{"formula": "wurtzite SiGe", "case": "+2.4% biaxial strain in the (0001) plane", "xc": "Tersoff (force field)", "V/N [Å³ per atom]": 22}
{"formula": "Cu2ZnSnS4", "sg": "I-42m", "xc": "r²SCAN", "V/N [Å³ per atom]": 20, "observed": "Cu2ZnSnS4 (I-4): volume 20.02 Å³/atom (293 K, diffraction)"}